DFT results

[r2SCANh] cubic SiP2O7 in Pa-3: volume = 11.2 Å^3/atom [observed: SiP2O7 (P21/c): volume = 11.01 Å³/atom (diffraction)]
[r2SCAN0] Sn2Ir in Fm-3m: formation energy = -0.41 eV/atom